First-principles data

## orthorhombic RbB₃O₅ (rubidium triborate) (space group P2₁2₁2₁)
r²SCAN results
mean atomic volume: 12.5 A^3/atom
experiment: volume 12.39 Å³/atom (diffraction)

## tetragonal Mn₂TeO₆ (space group P4₂/mnm)
r²SCAN+rVV10 results
mean atomic volume: 10.7 A^3/atom

## cubic MnAs₃ (space group Im3̄)
r²SCAN results
mean atomic volume: 20.8 A^3/atom

## tetragonal Y₈CrV₇O₃₂ (space group I4̄)
B3LYP results
mean atomic volume: 12.1 A^3/atom

## monoclinic lanthanum tantalate
HSE results
mean atomic volume: 13.6 A^3/atom
experiment: volume 13.58 Å³/atom (diffraction)

## Ta2MoIr (space group P42/mmc)
r²SCAN results
mean atomic volume: 16.4 A^3/atom

## orthorhombic Li₂FePd₃ (space group Cmmm)
r²SCAN results
mean atomic volume: 13.3 A^3/atom

## monoclinic Zn₁₇CrW₁₈N₃₆ (space group C2/m)
r²SCAN results
mean atomic volume: 9.8 A^3/atom